Calculated properties

Calculations on intermetallic Au3Pd2Cu2Al2 (P3m1) (under uniaxial strain of +1.5% in the [0001] direction) with EAM (force field) yield a strain energy of 1.296 meV/atom and a tension-positive uniaxial stress of 1.750 GPa.
Calculations on cubic SnTiO3 (in the PbTiO3 lattice) with r2SCAN meta-GGA yield an average nearest-neighbor distance ⟨d_NN⟩ of 2.131 Å and a mean distance between the tin site and the 12 closest atoms of 2.783 Å.
With DFT (PBE), we obtain for the iron platinum boride Fe2PtB2 (Cmcm) a net magnetization of 0.73 μ_B/atom.
Calculations on fcc Ti with DFT (PBE) yield a density of states within about 0.2 eV of the Fermi energy of 1.638 states/eV per atom and an average electron speed at the Fermi level of 3.561 10⁵ m/s.
With SevenNet-l3i5 (machine-learned potential), we obtain for the copper zinc oxide CuZn3O4 (Cm) an E_form of -1.13 eV per atom.
Calculations on 2H-WSe2 (-3% equibiaxial strain in (0001)) with PBE0@PBE yield a computed electronic band gap of 1.98 eV. Experimentally, unstrained WSe2 (P63/mmc) has a band gap of 1.23 eV.
With r2SCAN meta-GGA, we obtain for RuNiGeSi (Pmn21) (under uniaxial strain of -3% in the [100] direction) an a-axis length of 3.003 Å, a unit-cell edge length b of 5.555 Å, a cell length c of 6.337 Å, a mass per unit volume of 8.184 g/cc, an average nearest-neighbor distance ⟨d_NN⟩ of 2.361 Å and a smallest first-neighbour distance of germanium of 2.393 Å.
Calculations on the calcium cerium ruthenium oxide CaCeRu2O6 (R32) (under 2 GPa pressure) with PBEsol+U yield a density of states within about 0.2 eV of the Fermi energy of 0.621 states/eV per atom, a DOS spin polarization near E_F of -27.45 % and a maximum site-projected spin moment of 0.714 Bohr magnetons.
With DFT-LDA, we obtain for ordered Sn0.1Si0.4Ge0.5 (I-4m2) a lowest zone-centre optic mode frequency (negative when imaginary) of 57.31 1/cm.
With DFT (PBE), we obtain for the ruthenium iridium oxide RuIr3O8 (R-3) (+2% equibiaxial strain in (11-20)) (remark: doubtful) a density of states within about 0.4 eV of the Fermi energy of 0.622 states/eV per atom.
With PBE+D3(BJ), we obtain for spinel Ge3N4 (+1% equibiaxial strain in (111)) a computed E_g^dir of 2.076 eV.
Calculations on rock-salt CdO with PBE+D3(BJ) yield a volume per atom of 13.2 Å^3/atom. As measured, CdO (Fm-3m) has a volume of 12.94 Å³/atom (diffraction).
With rSCAN, we obtain for zinc-blende BeSe (F-43m) (-2.4% uniaxial strain along [111]) a volume per atom of 16.9 Å^3/atom.
With DFT (PBEsol), we obtain for MoSi2-type Au2Al a density of states within about 0.2 eV of the Fermi energy of 0.236 states/eV per atom and an average electron speed at the Fermi level of 11.58 10⁵ m/s.
Calculations on a free-standing 2D crystal of titanium vanadium sulfide TiVS4 with DFT (PBE) (remark: doubtful) yield a net magnetization of 0.06 μ_B/atom.
Calculations on the sodium indium chloride NaInCl4 (R-3m) with PBE+D3(BJ) (remark: doubtful) yield a direction-averaged hole mass m_h (harmonic mean) of 1.705 m0.
Calculations on a sheet of CoIrCl6 (+0.75% biaxial strain in its plane) with HSE03 yield a computed E_g^dir of 2.200 eV.
Calculations on CsSn2AsBr2 (P-6m2) with r2SCAN meta-GGA yield an elastic stiffness c44 of 17.72 GPa, a ν (Hill average) of 0.322, a longitudinal wave velocity of the polycrystalline aggregate of 3.054 km/s, a speed of sound (shear waves, polycrystal) of 1.565 km/s and a Debye temperature from elastic wave velocities of 161.4 K.
With DFT (PBE), we obtain for BaAlGe (P-6m2) (+1.5% biaxial strain in the (0001) plane) an a-axis length of 4.449 Å, a cell length c of 5.125 Å, a mass per unit volume of 4.478 g/cc, an average nearest-neighbor distance ⟨d_NN⟩ of 2.922 Å, a smallest first-neighbour distance of aluminum of 2.569 Å and a longest Al bond length in the first coordination shell of 2.569 Å. Measurements on unstrained BaAlGe (P-6m2) find a = 4.351, c = 5.14 Å (experimental lattice constant quoted from Evans et al.).
With r2SCAN+D3(BJ), we obtain for zinc-blende AlSb an E_form of -0.24 eV per atom. Measurements on AlSb (F-43m) find a formation enthalpy of -50.2 kJ/mol (zincblende, 300 K).
With PBE0@PBE, we obtain for the potassium tin sulfide K4SnS4 (P-43m) (+0.75% equibiaxial strain in (001)) a computed E_g^dir of 3.576 eV.
With DFT-LDA, we obtain for NiZnSn2 (P-3m1) (-2% biaxial strain in the (0001) plane) a computed electronic band gap of 0.00 eV.
Calculations on the lithium copper indium sulfide LiCuInS3 (Imm2) with PBE+D3(BJ) yield a density of states within about 0.2 eV of the Fermi energy of 0.414 states/eV per atom.
Calculations on W2MoC2Si (Amm2) (applied [001]–[010] shear of +2.25%) with vdW-DF-cx yield a density of states within about 0.2 eV of the Fermi energy of 0.428 states/eV per atom.
With HSEsol, we obtain for ε-FeSi (P213) (under uniaxial strain of -2% in the [001] direction) (remark: doubtful: the step to a band edge, which was taken from another method's bands, may not hold here) a computed E_g^dir of 1.321 eV. Experimentally, unstrained FeSi (cubic FeSi (B20), P213) has a smallest direct gap of 0.07 eV (single crystal, 7 K, spectroscopic ellipsometry).
With DFT (PBE), we obtain for the cobalt nickel boride CoNi3B2 (Fmm2) (uniaxial [001] strain of +3%, laterally clamped) an average nearest-neighbor distance ⟨d_NN⟩ of 2.140 Å, a smallest first-neighbour distance of cobalt of 2.129 Å and a longest Co bond length in the first coordination shell of 2.729 Å.
Calculations on InBN2 (P-6m2) with rev-vdW-DF2 yield a volume per atom of 16.9 Å^3/atom.
Calculations on intermetallic FeCoMnNi (Pmmm) with vdW-DF-cx (remark: not the ground state) yield a net magnetization of 1.03 μ_B/atom. Measurements on FeCoMnNi (fcc, Fm-3m) find a saturation moment per atom of 0.19 μB (as-cast, not at 0 K).
With rVV10, we obtain for intermetallic CuNi (R-3m) (in the PdNi lattice) an average electron speed at the Fermi level of 2.947 10⁵ m/s and a maximum site-projected spin moment of 0.194 Bohr magnetons.
Calculations on intermetallic CoPd (C2/m) with DFT (PBE) yield an a-axis length of 8.946 Å, a unit-cell edge length b of 2.681 Å, a cell length c of 4.571 Å, a mass per unit volume of 10.29 g/cc, an average nearest-neighbor distance ⟨d_NN⟩ of 2.539 Å and a conventional unit cell angle β of 103.3 °.
Calculations on ordered W0.25Mo0.75 (R-3m) (under uniaxial strain of -2.4% in the [1-100] direction) with DFT (PBE) yield a volume per atom of 15.8 Å^3/atom.
With DFT (PBE), we obtain for Ge2SiN4 (Imma) (-2% biaxial strain in the (001) plane) an effective mass of electrons of 0.39 m0.